Within DFT-PBEsol, Cd$_3$Mg$_2$Te$_5$ (R3m) ((0001) plane strained biaxially by +2.4%) is found to have a harmonic mean of the directional hole effective masses of 0.275 m_0, an energy relative to the unstrained structure of 7.799 meV atom⁻¹ and a direction-averaged in-plane stress σ$_{ip}$ (positive for tension) of 1.574 GPa.
Within PET-MAD-S 1.6 (machine-learned potential), Cs$_2$I$_6$Se (Fm$\bar{3}$m) is found to have an E$_{form}$ of -1.00 eV atom⁻¹.
Within PET-OMAD-S (machine-learned potential), Cu$_2$S$_2$Se$_2$SnZn (C2) (remark: without LO-TO splitting) is found to have a highest optical phonon frequency at Γ of 317 1/cm.
Within DFT-HSE06, La2YAu3O6 (C2/m) is found to have a calculated bandgap energy of 3.63 eV.
Within DFT-PBEsol, Pt$_3$S$_8$Zr (P$\bar{3}$m1) (remark: doubtful: the gap is so narrow that the bands may be inverted) is found to have an electron effective mass m* of 0.57 m_0.
PdSiY (P6$_3$/mmc) was studied in DFT-r2SCAN (remark: doubtful: it relaxed to a cell whose proportions differ from the given one's by over 8%), where its near-Fermi-level density of states (DOS, window half-width ≈ 0.2 eV) equals 0.747 states/eV per atom, its G$_{Hill}$ equals 39.65 GPa, its aggregate Young's modulus Y (VRH) equals 105.9 GPa, its C11 equals 194.9 GPa, its C12 equals 114.1 GPa and its C13 equals 80.35 GPa.
AgCuAl3 (Imm2) (on the lattice of NiCuAl3) was studied in DFT-PBEsol, where its calculated bandgap energy equals 0.00 eV.
CsCl-type PuTe was studied in DFT-PBEsol, where its E$_{form}$ equals -1.17 eV atom⁻¹.
GaIn$_3$N$_3$Sb (Amm2) was studied in MACE-MPA-0 (machine-learned potential), where its mean atomic volume equals 18.9 Å^3/atom.
Within DFT-PBEsol, Mg$_4$SSe$_2$Te (C2) is found to have an E$_{form}$ of -1.15 eV atom⁻¹.
Al$_3$HfPd$_4$ (R$\bar{3}$m) was studied in PET-OMAD-S (machine-learned potential), where its K$_0$ equals 156 GPa.
Within vdW-DF-cx, Al$_2$In (P$\bar{3}$m1) (remark: doubtful: it includes the strain energy of another functional's geometry) is found to have an E$_{form}$ of 0.14 eV atom⁻¹.
Within DFT-r2SCAN, CaCu$_2$GeS$_2$Te$_2$ (P1) is found to have a mean atomic volume of 24.3 Å^3/atom.
NNbV (P4/nmm) was studied in MACE-MPA-0 (machine-learned potential) (remark: without LO-TO splitting), where its highest optical phonon frequency at Γ equals 508 1/cm.
Within HSEsol, CrRh$_6$Ru$_2$ (C2/m) ((001) plane strained biaxially by +1.2%) is found to have a calculated bandgap energy of 0.00 eV.
Within DD-RSH-CAM, Al$_5$As$_4$InP$_2$ (P3m1) is found to have a calculated bandgap energy of 1.40 eV.
CO2 (P42/mnm) was studied in rev-vdW-DF2, where its electron effective mass m* equals 0.75 m_0.
Ag$_2$AuSb$_4$ (C2/m) was studied in DFT-r2SCAN, where its shortest center-to-vertex distance in the Au coordination polyhedron equals 2.811 Å and its longest Au bond length in the first coordination shell equals 2.923 Å.
Within SevenNet-l3i5 (machine-learned potential), Ga$_3$O$_2$Y$_6$ (I4/mmm) is found to have an E$_{form}$ of -1.39 eV atom⁻¹.
C$_2$H$_4$O$_2$SSe (Pc) (pressure: 4.5 GPa) was studied in rVV10, where its harmonic mean of the directional hole effective masses equals 1.202 m_0.
Br$_4$Li$_2$Mg (Cmmm) was studied in rSCAN (remark: doubtful), where its harmonic mean of the directional hole effective masses equals 1.042 m_0.
Within r2SCAN+D3(BJ), C$_4$H$_6$N$_2$S$_2$Pb (Pmmn) is found to have a calculated lowest direct band-gap energy E$_{dir}$ of 3.257 eV.
Within r2SCAN+rVV10, C26H26S2 (P-1) (at 2 GPa) is found to have an electron effective mass m* of 2.56 m_0.
Within HSE06+D3(BJ), Pd$_3$S$_3$SeTe$_2$ (P3m1) (in the Pt$_3$SeS$_3$Te$_2$ lattice) is found to have a calculated bandgap energy of 0.00 eV.
Cd$_3$Hg$_5$O$_8$ (P1) (pressure: 2 GPa) was studied in GW (G₀W₀@r2SCAN), where its calculated bandgap energy equals 1.46 eV.
wurtzite HgS (P63mc) was studied in vdW-DF3-opt1, where its K$_0$ equals 58 GPa. Experimentally, HgS (cinnabar, P3121) has a bulk modulus of 19.4 GPa (diamond-anvil powder XRD).
Pt$_2$SnU$_2$ (P4/mbm) (shear strain of +3% between the [100] and [001] directions) was studied in CHGNet 0.3.0 (machine-learned potential), where its energy relative to the unstrained structure equals 0.645 meV atom⁻¹ and its shearing stress equals 0.229 GPa.
Cl$_2$H$_5$N (Imm2) (shear strain of +3.6% between the [010] and [001] directions) was studied in r2SCAN+rVV10, where its calculated bandgap energy equals 5.93 eV.
As$_5$Ga (Cc) was studied in LDA+SOC, where its calculated bandgap energy equals 0.20 eV.
Ni$_2$Se (Cmcm) (+2% strain along [001], no Poisson relaxation) was studied in DFT-HSE06, where its calculated bandgap energy equals 0.00 eV.
MgTa2O6 (P42/mnm) (+1.5% uniaxial strain along [110]) was studied in DFT-HSE06, where its mean atomic volume equals 11.5 Å^3/atom. Experiment gives unstrained MgTa2O6 (P42/mnm) a volume of 11.38 Å³/atom (diffraction).
Within r2SCAN+D3(BJ), HgTeSe2 (C2/m) is found to have an E$_{form}$ of -0.12 eV atom⁻¹.